{"compound": "In2Te", "space_group": "Cmcm", "system": "at 4 GPa", "method": "r2SCAN+D3(BJ)", "density of electronic states g(E) within roughly 0.2 eV on either side of the Fermi level [states/eV per atom]": 0.337}
{"compound": "Nb1 Se6 Sn2", "space_group": "C2/m, monoclinic", "system": "in the unit cell of NbSn2S6", "method": "HSE06+D3(BJ)", "density of electronic states g(E) within roughly 0.2 eV on either side of the Fermi level [states/eV per atom]": 0.110}
{"compound": "Co3 Cu2 Fe3", "space_group": "Cmmm, orthorhombic", "method": "HSE06", "remark": "doubtful: the cell isn't fully relaxed", "density of electronic states g(E) within roughly 0.2 eV on either side of the Fermi level [states/eV per atom]": 0.353, "electron spin polarization in an energy window around E_F [%]": -45.97, "largest single-site spin moment (m_max) [μ_B]": 3.367}
{"compound": "Al1 Co2 Sn2", "space_group": "P-3m1, trigonal", "method": "MGGAC", "density of electronic states g(E) within roughly 0.2 eV on either side of the Fermi level [states/eV per atom]": 0.330}
{"compound": "hexagonal Co3N", "system": "opposite spins on successive (0001) layers", "method": "r²SCAN", "density of electronic states g(E) within roughly 0.2 eV on either side of the Fermi level [states/eV per atom]": 0.721, "largest single-site spin moment (m_max) [μ_B]": 1.397, "E − E(FM start) [meV per Co atom]": 10.18}
{"compound": "Al2 Cu2 Rh1", "space_group": "P4/m, tetragonal", "system": "(001) in-plane biaxial strain of -1.5%, no out-of-plane cell relaxation", "method": "LDA (VWN)", "density of electronic states g(E) within roughly 0.2 eV on either side of the Fermi level [states/eV per atom]": 0.402}
{"compound": "B1 Hf4 N4 Ti1", "space_group": "I4/m, tetragonal", "method": "revTPSS", "density of electronic states g(E) within roughly 0.2 eV on either side of the Fermi level [states/eV per atom]": 0.283}
{"compound": "Co5Ni4", "space_group": "I4/mmm", "system": "+2.25% shear strain between [001] and [110]", "method": "BEEF-vdW", "density of electronic states g(E) within roughly 0.2 eV on either side of the Fermi level [states/eV per atom]": 1.005, "electron spin polarization in an energy window around E_F [%]": -71.18, "largest single-site spin moment (m_max) [μ_B]": 1.661}
{"compound": "Ba4 Ni1", "space_group": "Fdd2, orthorhombic", "system": "(001) in-plane biaxial strain of +2%, no out-of-plane cell relaxation", "method": "GGA-PBEsol", "density of electronic states g(E) within roughly 0.2 eV on either side of the Fermi level [states/eV per atom]": 0.862, "strain-induced change in total energy [meV atom⁻¹]": 3.227, "average of the two in-plane principal stresses (tension taken as positive) [GPa]": 0.564}
{"compound": "Mn2AlB2 MAB phase", "space_group": "Cmmm, orthorhombic", "system": "+2.4% equibiaxial strain in (001)", "method": "r2SCAN+rVV10", "density of electronic states g(E) within roughly 0.2 eV on either side of the Fermi level [states/eV per atom]": 0.368, "electron spin polarization in an energy window around E_F [%]": 32.86, "largest single-site spin moment (m_max) [μ_B]": 0.617, "experiment": "unstrained Mn2AlB2 (Cmmm): ordered moment 0.71 μB (for Mn, at 1.6 K, by neutron diffraction)"}
{"compound": "Ni6 Sn1 Sr2", "space_group": "C2/m, monoclinic", "system": "under uniaxial strain of +1% in the [100] direction, other dimensions fixed", "method": "HSE03", "density of electronic states g(E) within roughly 0.2 eV on either side of the Fermi level [states/eV per atom]": 0.357, "strain-induced change in total energy [meV atom⁻¹]": 0.590, "longitudinal stress in uniaxial tension (+) or compression (−) [GPa]": 1.065}
{"compound": "Fe3 Ir2 Ni5", "space_group": "P3m1, trigonal", "method": "GGA-PBEsol", "density of electronic states g(E) within roughly 0.2 eV on either side of the Fermi level [states/eV per atom]": 1.336, "electron spin polarization in an energy window around E_F [%]": -15.74, "largest single-site spin moment (m_max) [μ_B]": 2.532}
{"compound": "ZrTiSe3Te", "space_group": "Cm", "system": "-3% biaxial strain in the (100) plane", "method": "SCAN", "density of electronic states g(E) within roughly 0.2 eV on either side of the Fermi level [states/eV per atom]": 0.223}
{"compound": "C1 Si1 Zr2", "space_group": "P6_3/mmc, hexagonal", "system": "in the unit cell of Nb2SiC", "method": "v2-sregTM", "density of electronic states g(E) within roughly 0.2 eV on either side of the Fermi level [states/eV per atom]": 0.377}
{"compound": "Be1 Ge1 Pb2 Te4", "space_group": "Cmmm, orthorhombic", "method": "GGA-PBEsol", "density of electronic states g(E) within roughly 0.2 eV on either side of the Fermi level [states/eV per atom]": 0.136}
{"compound": "N2 Sc1 Ti1", "space_group": "P4/mmm, tetragonal", "method": "WC", "density of electronic states g(E) within roughly 0.2 eV on either side of the Fermi level [states/eV per atom]": 0.292, "mean Fermi speed [10⁵ m/s]": 6.424}
{"compound": "Au1 F4 Na1", "space_group": "P4/mmm, tetragonal", "method": "optB88-vdW", "density of electronic states g(E) within roughly 0.2 eV on either side of the Fermi level [states/eV per atom]": 0.164}
{"compound": "Al1 Co3", "space_group": "Pm-3m, cubic", "system": "(001) in-plane biaxial strain of +3%, no out-of-plane cell relaxation", "method": "GGA-PBEsol", "density of electronic states g(E) within roughly 0.2 eV on either side of the Fermi level [states/eV per atom]": 1.642, "mean Fermi speed [10⁵ m/s]": 1.498, "electron spin polarization in an energy window around E_F [%]": -85.26, "largest single-site spin moment (m_max) [μ_B]": 1.398, "E_MAE (easy axis > 0) [meV atom⁻¹]": 0.023, "K_MCA (> 0 for an easy axis) [MJ/m³]": 0.312}
{"compound": "Co1 Cu1 Ir1 Rh1", "space_group": "P3m1, trigonal", "method": "LDA", "density of electronic states g(E) within roughly 0.2 eV on either side of the Fermi level [states/eV per atom]": 1.112, "mean Fermi speed [10⁵ m/s]": 3.005, "electron spin polarization in an energy window around E_F [%]": 15.81, "largest single-site spin moment (m_max) [μ_B]": 1.580}
{"compound": "Ca1 Ni1 Sc2", "space_group": "P4/mmm, tetragonal", "method": "GGA-PBEsol", "density of electronic states g(E) within roughly 0.2 eV on either side of the Fermi level [states/eV per atom]": 1.180, "mean Fermi speed [10⁵ m/s]": 2.819}
{"compound": "Au3 Bi1 Se4", "space_group": "I-42m, tetragonal", "method": "GGA-PBEsol", "density of electronic states g(E) within roughly 0.2 eV on either side of the Fermi level [states/eV per atom]": 0.589}
{"compound": "Ce3 La3 Mg1 Sn1", "space_group": "P-4m2, tetragonal", "system": "+3% equibiaxial strain in (110)", "method": "GGA-PBEsol", "density of electronic states g(E) within roughly 0.2 eV on either side of the Fermi level [states/eV per atom]": 3.014, "electron spin polarization in an energy window around E_F [%]": 43.81, "largest single-site spin moment (m_max) [μ_B]": 0.881, "strain-induced change in total energy [meV atom⁻¹]": 13.11, "average of the two in-plane principal stresses (tension taken as positive) [GPa]": 2.426}
{"compound": "NbTaInC", "space_group": "P-3m1", "system": "on the lattice of NbVInC", "method": "r²SCAN", "density of electronic states g(E) within roughly 0.2 eV on either side of the Fermi level [states/eV per atom]": 0.376, "shear modulus (VRH average) [GPa]": 129.1, "Young's modulus E in the Hill approximation [GPa]": 329.3, "C11 [GPa]": 386.4, "C12 [GPa]": 131.9, "C13 [GPa]": 194.8}
{"compound": "Pt3Al", "space_group": "Pm-3m", "system": "+1.6% biaxial strain in the (110) plane, other dimensions held", "method": "MN12-SX", "density of electronic states g(E) within roughly 0.2 eV on either side of the Fermi level [states/eV per atom]": 0.512, "mean Fermi speed [10⁵ m/s]": 5.225}
{"compound": "Ag1 Ti1", "space_group": "I4_1/amd, tetragonal", "method": "r2SCAN-L", "density of electronic states g(E) within roughly 0.2 eV on either side of the Fermi level [states/eV per atom]": 0.708, "mean Fermi speed [10⁵ m/s]": 3.451, "electron spin polarization in an energy window around E_F [%]": 18.85, "largest single-site spin moment (m_max) [μ_B]": 1.147, "total energy with respect to the P4/mmm structure [meV atom⁻¹]": -59.85}
{"compound": "Sb1 Sc4 Sn1 Te2", "space_group": "P2/m, monoclinic", "method": "HSE06", "density of electronic states g(E) within roughly 0.2 eV on either side of the Fermi level [states/eV per atom]": 0.276}
{"compound": "CrRh2Te4", "space_group": "C2/m", "system": "-3% biaxial strain in the (100) plane", "method": "BEEF-vdW", "density of electronic states g(E) within roughly 0.2 eV on either side of the Fermi level [states/eV per atom]": 0.650, "electron spin polarization in an energy window around E_F [%]": -5.00, "largest single-site spin moment (m_max) [μ_B]": 2.628}
{"compound": "Ir1 Ni2 Pt1 Si5", "space_group": "Imm2, orthorhombic", "method": "r²SCAN", "density of electronic states g(E) within roughly 0.2 eV on either side of the Fermi level [states/eV per atom]": 0.336}
{"compound": "Ge1 Rh4 Ti1 Zn2", "space_group": "P4/mmm, tetragonal", "system": "-1% equibiaxial strain in (001)", "method": "GGA-PBEsol", "density of electronic states g(E) within roughly 0.2 eV on either side of the Fermi level [states/eV per atom]": 0.270, "strain-induced change in total energy [meV atom⁻¹]": 1.965, "average of the two in-plane principal stresses (tension taken as positive) [GPa]": -2.037}
{"compound": "Hf1 P2 Pt2", "space_group": "P-3m1, trigonal", "method": "r²SCAN", "density of electronic states g(E) within roughly 0.2 eV on either side of the Fermi level [states/eV per atom]": 0.442}
{"compound": "LaCuSe", "space_group": "P4/nmm", "system": "on the lattice of LaAuSe", "method": "GGA-PBEsol", "density of electronic states g(E) within roughly 0.2 eV on either side of the Fermi level [states/eV per atom]": 0.137}
{"compound": "Hg2 Te3 Zn1", "space_group": "Immm, orthorhombic", "method": "LDA", "density of electronic states g(E) within roughly 0.2 eV on either side of the Fermi level [states/eV per atom]": 0.543}